Calculated properties

DFT-LDA gives 1T-nickel ditelluride (space group P-3m1, #164) a N(E) within ~0.2 eV of E_F of 0.520 states/eV per atom and an average Fermi velocity of 6.162 10⁵ m/s.

WC predicts that titanium orthosilicate (space group C2, #5) (biaxially strained by +2% in the (010) plane, cell otherwise fixed) (remark: doubtful) has an electron band mass of 1.98 m_0.

GGA-PBEsol predicts that ordered In₀.₈Ga₀.₂P₀.₈As₀.₂ (space group Cm, #8) (+2% equibiaxial strain in (001)) has an electron band mass of 0.03 m_0.

HSE03 gives a freestanding sheet of CuAlI₄ (biaxial in-plane strain ε = -0.5%) an electron affinity of 4.20 eV.

WC gives HfMoO5 (space group Pm) a calculated energy band gap of 0.51 eV.

r2SCAN meta-GGA gives Pt3Pd (space group Cmmm) a N(E) within ~0.2 eV of E_F of 1.720 states/eV per atom.

r2SCAN meta-GGA gives a sheet of PbCl2 (on the lattice of PbBr2) an orientationally averaged effective hole mass (harmonic average) of 1.621 m_0.

r2SCAN meta-GGA gives Sn2SiGeTe8 (space group Pmmm) a N(E) within ~0.4 eV of E_F of 0.700 states/eV per atom.

GGA-PBEsol gives MgAs2TiS6 (space group R3) (remark: without LO-TO splitting) a highest Γ-point phonon frequency of 356 cm⁻¹.

GGA-PBEsol gives MgCdGa4O8 (space group F-43m) an atomic volume of 11.0 Å³ per atom.

GGA-PBE predicts that ordered Ga₀.₅Sc₀.₅N (space group Cm, #8) (same cell size and shape as GaAlN₂) has an avg. NN distance r_NN of 1.904 Å and a mean distance between the scandium site and the 4 closest atoms of 1.987 Å.

PW91 gives TiV₃O₈ (space group Cmmm, #65) a N(E) within ~0.4 eV of E_F of 0.504 states/eV per atom, a spin polarization ratio near the Fermi energy of 80.23 % and a largest atomic spin magnetic moment of 0.992 μB.

r2SCAN meta-GGA gives InGa₂As₃ (space group P3m1, #156) a lowest ω_opt(Γ) (< 0 if imaginary) of 46.34 cm⁻¹.

GGA-PBEsol gives MoRuN₂ (space group P3m1, #156) (at 15 GPa) a N(E) within ~0.2 eV of E_F of 0.691 states/eV per atom.

r2SCAN meta-GGA gives GaHf₂NbO₈ (space group I-4, #82) an atomic volume of 10.7 Å³ per atom.

WC predicts that Pb₇SiC₈ (space group P3m1, #156) (remark: doubtful: it includes the strain energy of another functional's geometry) has a formation energy from the elements of 1.40 eV/atom.

GLLB-SC predicts that Ge₆SSe₂Te₃ (space group C2, #5) (remark: doubtful) has an electron band mass of 0.18 m_0.

GGA-PBE gives In₇P₅As₂ (space group R3m, #160) (+1% equibiaxial strain in (0001)) a total energy per atom referenced to zero strain of 1.971 meV per atom and an average in-plane stress (σ_xx + σ_yy)/2 (tensile > 0) of 1.156 GPa.

SCAN gives magnesium ferrite (space group I4₁/amd, #141) a calculated energy band gap of 0.91 eV.

GGA-PBEsol predicts that trirutile cobalt tantalate has a calculated density of 8.438 g/cc, an avg. NN distance r_NN of 1.990 Å, a length of lattice vector a of 4.753 Å, a lattice parameter c of 9.003 Å and a mean distance between the cobalt site and the 6 closest atoms of 2.075 Å. In the lab, it shows a = 4.74, c = 9.18 Å (tetragonal, FeTa2O6 type).

PET-OMAD-S+D3(BJ) (machine-learned potential) gives K3SbS4 (space group R3c) a VRH shear modulus G of 9.99 GPa, a VRH-averaged elastic modulus E of 26.04 GPa, a highest zone-center phonon frequency of the computed cell of 373.9 cm⁻¹, a Poisson's ratio (Voigt–Reuss–Hill average) of 0.303, a v_L (polycrystal) of 3.480 km s⁻¹ and a transverse wave speed c_T in a polycrystalline solid of 1.850 km s⁻¹.

MACE-MPA-0 (machine-learned potential) gives TiTaNb₂N₄ (space group R-3m, #166) a VRH shear modulus G of 111.7 GPa, a VRH-averaged elastic modulus E of 299.7 GPa, an elastic stiffness coefficient c11 of 464.1 GPa, an elastic stiffness coefficient c12 of 209.1 GPa, an elastic stiffness coefficient c13 of 265.1 GPa and an elastic stiffness coefficient c33 of 423.5 GPa.

GGA-PBEsol predicts that InBNAs (space group R3m, #160) has a lowest ω_opt(Γ) (< 0 if imaginary) of 103.9 cm⁻¹.

HSE06 hybrid DFT predicts that CuNbO3 (space group R-3c) (+2% biaxial strain in the (0001) plane, other dimensions held) has a calculated energy band gap of 1.33 eV. As measured, unstrained CuNbO3 (C2/m) has an optical gap of 2.0 eV (at an unstated temperature).